| Formula | Symmetry | System | Functional | Remark | Highest-frequency Γ mode without LO–TO splitting [1/cm] | experimental value |
|---|---|---|---|---|---|---|
| βII-VLi3O4 | - | +1.5% equibiaxial strain in (001), other strain components zero | GGA-PBEsol | without LO-TO splitting | 835 | unstrained VLi3O4 (Pmn21): highest zone-centre phonon = 884 cm⁻¹ (powder, infrared absorption) |
| wurtzite InAs | P63mc | - | LDA | without LO-TO splitting | 218 | InAs (P63mc): highest zone-centre phonon = 217.2 cm⁻¹ (nanostructure, 78 K, Raman scattering) |
| In2ClI | Amm2 | - | rVV10 | without LO-TO splitting | 118 | - |
| ZnNiLa2Sb4 | P-4m2 | - | GGA-PBE | without LO-TO splitting | 199 | - |